Calculated properties

rigid-ion Morse (force field) gives MgAl2O4 in R3m (-2.4% uniaxial strain along [11-20]) an E$_{strain}$ of 4.124 meV per atom and a longitudinal stress in uniaxial tension (+) or compression (−) of -5.994 GPa.
TPSS predicts that Mo$_3$V in Fm$\bar{3}$m has an average volume per atom of 15 Å³/atom.
PET-OMat-S (machine-learned potential) predicts that Fe$_2$VGe in I4/mmm (remark: without LO-TO splitting) has a highest optical phonon frequency at Γ of 276 cm⁻¹.
PBEsol+DMFT predicts that VNbSSe$_3$ in P3m1 has a calculated electronic band gap of 0.0 eV.
r²SCANh gives C$_7$H$_5$NO$_5$ in P$\bar{1}$ (-1.5% biaxial strain in the (001) plane) a calculated minimum vertical band gap of 3.405 eV.
DFT (r2SCAN) gives La$_5$Ge$_4$ in C2/m an average volume per atom of 28 Å³/atom. Experiment gives La5Ge4 (Pnma) a volume of 28.46 Å³/atom (diffraction).
DFT (r2SCAN) gives CuPd$_2$Mo in I4/mmm an average volume per atom of 14 Å³/atom.
HSEsol gives VRu$_2$O$_6$ in P$\bar{4}$2$_1$m (remark: doubtful: it includes the strain energy of another functional's geometry) an energy per atom referenced to the P42/mnm atomic arrangement of -33.72 meV per atom.
DFT (r2SCAN) predicts that PbSr$_3$S$_4$ in P4/mmm (on the lattice of Sr3CaS4) has a compression modulus of 61 GPa.
MACE-MPA-0 (machine-learned potential) gives SnCsSb in P6$_3$mc a frequency of the lowest Γ-point optical mode (negative values denote imaginary frequencies) of 26.85 cm⁻¹.
PET-OMat-S (machine-learned potential) predicts that Ga$_2$Al$_4$As$_3$Bi$_3$ in P3m1 has an arithmetic mean of the Voigt and Reuss shear moduli of 25.71 GPa, a VRH Young's modulus of 64.91 GPa, a stiffness matrix element C11 of 80.44 GPa, a stiffness matrix element C12 of 27.83 GPa, a stiffness matrix element C13 of 25.20 GPa and a stiffness matrix element C33 of 93.15 GPa.
HSEsol predicts that GaAlNi$_{10}$As$_2$ in I4/mmm has a calculated electronic band gap of 0.0 eV.
HSE12s predicts that Sn$_2$Au$_3$Co$_3$ in Pm (-1% uniaxial strain along [010]) has a calculated electronic band gap of 0.0 eV.
PBEsol+SOC predicts that Al$_6$Cu$_5$ in Immm has a near-Fermi-level density of states (DOS, window half-width ≈ 0.4 eV) of 0.275 states/eV per atom.
PET-OMAD-S (machine-learned potential) gives BiTi$_2$Sb$_3$ in Fmm2 (+0.5% biaxial strain in the (001) plane) an E$_{strain}$ of 0.585 meV per atom and a mean in-plane stress σ$_∥$ (positive = tensile) of 0.886 GPa.
DFT-PBEsol predicts that Bi$_2$La in Cmcm has an E$_{form}$ of -0.8 eV/atom.